Computed values

- TeO2 (P6_2, #171): HSE06 (remark: without LO-TO splitting) highest-frequency Γ mode without LO–TO splitting 780 cm⁻¹ [experiment: TeO2 (alpha-TeO2 tetragonal, P41212): highest zone-centre phonon 784 cm⁻¹ (single crystal, polarized Raman)]
- Zr4HI5 (C2/m): optB86b-vdW volume 27.2 Å^3/atom
- Na7InS3 (P-3m1, #164): r²SCAN+rVV10 total magnetic moment per atom 0.00 Bohr magnetons per atom
- AgNbO3 (R-3, #148): r²SCAN+rVV10 total magnetic moment per atom 0.00 Bohr magnetons per atom
- SrYS2 (R-3m): r2SCAN total magnetic moment per atom 0.00 Bohr magnetons per atom
- MgIn2 (I4/mmm, #139): linear response in PBEsol electron-phonon mass enhancement parameter λ 0.69
- Li11Ge2Si2 (C2/m, #12): r2SCAN total magnetic moment per atom 0.00 Bohr magnetons per atom
- SrO (P6_3/mmc, #194): the Bethe-Salpeter equation (on r²SCAN's bands) BSE binding energy of the lowest singlet exciton 0.603 eV, energy offset ΔE of the lowest optically bright exciton from the lowest singlet state 73 meV, E(first non-dark singlet) − E(S1) 73 meV, total oscillator strength density of the lowest-lying bright exciton 1.39 per nm³, first bright exciton's oscillator strength in its most strongly absorbed polarisation 4.2 per nm³, energy of the lowest singlet exciton relative to the lowest triplet 33.2 meV
- alpha-LiSiON: r2SCAN r2SCAN electronic dielectric constant 3.19
- Sr3GaN3 (P6_3/m, #176): r2SCAN me* 0.24 m_0
- NaInSn6 (Fm-3m, #225): anisotropic Eliashberg theory in PBEsol critical temperature within the anisotropic Migdal–Eliashberg formalism 7.5 K
- LiAlH4 (Cmmm, #65): HSE06 calculated band-gap energy 3.50 eV